With HSE06+D3, we obtain for Te2PtS6 (space group No. 12) an average volume per atom of 24 Å^3/atom.
Calculations on PdS (space group No. 194) (+1% biaxial strain parallel to (0001)) with DFT-r2SCAN (remark: without LO-TO splitting) yield an ω_max(Γ) of 212 cm^-1. Experimentally, unstrained PdS (tetragonal PdS, P42/m) has a highest zone-centre phonon of 400.1 cm⁻¹ (ceramic, 10 K, Raman scattering).
Calculations on EuMg2AgSi (space group No. 107) with optPBE-vdW yield a magnetic moment of 1.4 μB/atom.
Calculations on Fr5BrClI3 (space group No. 2) (ordered, space group P1, 42% unlike pairs) with DFT-r2SCAN yield an E_f of -1.9 eV per atom.
Calculations on CaHOBr (space group No. 186) with optB88-vdW yield a G_Hill of 20.13 GPa, an aggregate Young's modulus Y (VRH) of 52.44 GPa, a C11 of 81.41 GPa, a C12 of 36.56 GPa and a C13 of 25.57 GPa.
Calculations on GeSi2C3 (space group No. 156) with rev-vdW-DF2 yield an E_f of 0.5 eV per atom.
Calculations on In3BP3As (space group No. 156) with DFT-r2SCAN yield an average volume per atom of 23 Å^3/atom.
Calculations on Hf2TiCrN4 (space group No. 25) (-1.6% biaxial strain parallel to (100)) with DFT-PBEsol yield a calculated energy gap of 0.0 eV.
With PET-OMAD-S (machine-learned potential), we obtain for MoCu3 (space group No. 225) an E_f of 0.3 eV per atom.
Calculations on Ru2Pt7 (space group No. 162) with DFT-HSE06 yield a calculated energy gap of 0.0 eV.
Calculations on Sr3Bi2O8 (space group R-3m) (on the lattice of Sr3V2O8) with DFT-HSE06 yield a calculated energy gap of 3.0 eV.
Calculations on Y2Mn3FeSi4 (space group P-4m2) (+1.5% shear strain between [001] and [110]) with DFT-PBEsol yield a density of states within about 0.2 eV of the Fermi energy of 0.496 states/eV per atom, a DOS spin polarization near E_F of -12.20 %, a maximum site-projected spin moment of 1.976 μ_B, an elastic strain energy of 0.991 meV atom⁻¹ and a shear stress of 1.432 GPa.